Computed values

ZnO, +1% uniaxial strain along [0001] by Tersoff (force field) → volume 11.8 Å³/atom; vs lab value: unstrained ZnO (P63mc): volume 11.90 Å³/atom (298 K, diffraction)
Zn2SSe in R3m by GGA-PBEsol → volume 20.8 Å³/atom
MnPdAgIn in F-43m by MACE-MPA-0 (machine-learned potential) → volume 17.3 Å³/atom
NaCuTiN2 in P-4m2 by GGA-PBEsol → volume 13.8 Å³/atom
ZrTi3O8 in P1 by PET-MAD-S 1.6 (machine-learned potential) → volume 10.4 Å³/atom
WNbS4 in P-6m2 by rev-vdW-DF2 → volume 18.5 Å³/atom
Ti2HfCN2 in Imm2, +0.5% uniaxial strain along [100] by GGA-PBEsol → volume 10.3 Å³/atom
La4Pt3O10 in I4/mmm by GGA-PBEsol → volume 13.6 Å³/atom
TaP in Fm-3m by RPBE → volume 16.5 Å³/atom
GaIn2N3 in Cmcm by rev-vdW-DF2 → volume 13.8 Å³/atom
CuPt-ordered Ga2AsSb in R3m, -2% uniaxial strain along [1-100] by GGA-PBE → volume 26.6 Å³/atom
AuAgPb6 in R-3m by GGA-PBE → volume 28.9 Å³/atom
Mg2HgZnTe4 in R3m by MACE-MPA-0 (machine-learned potential) → volume 33.9 Å³/atom
Sr2NbTiO6 in P4/mmm, +4.5% biaxial strain in the (100) plane by LDA → volume 13.0 Å³/atom
MgO in F-43m by GGA-PBE → volume 12.5 Å³/atom; vs lab value: MgO (Fm-3m): volume 9.35 Å³/atom (300 K, diffraction)
MoB-type WB, -3% biaxial strain in the (001) plane by LDA → volume 9.8 Å³/atom; vs lab value: unstrained WB (I41/amd): volume 10.27 Å³/atom (diffraction)
GeSi4C4Sn in Imm2, -2% biaxial strain in the (001) plane by GFN1-xTB (tight binding) → volume 13.0 Å³/atom
ZnAg2Sn in Fm-3m by PET-MAD-S 1.6 (machine-learned potential) → volume 18.8 Å³/atom
zinc blende BP in F-43m by GGA-PBEsol → volume 11.5 Å³/atom; vs lab value: volume 11.77 Å³/atom (diffraction)
Na5MnO5 in C2/c, spins alternating (001) planes by GGA-PBEsol → volume 12.9 Å³/atom
Pd2CuSn in P-6m2 by PET-OMat-S (machine-learned potential) → volume 18.3 Å³/atom
Ba2CrFeO5 in Cc by PBE+U → volume 15.7 Å³/atom
Sc2AlN3 in P-3m1, +1.2% uniaxial strain along [0001] by SevenNet-0 (machine-learned potential) → volume 10.5 Å³/atom
wurtzite CdO by GGA-PBEsol → volume 16.2 Å³/atom; vs lab value: CdO (Fm-3m): volume 12.94 Å³/atom (diffraction)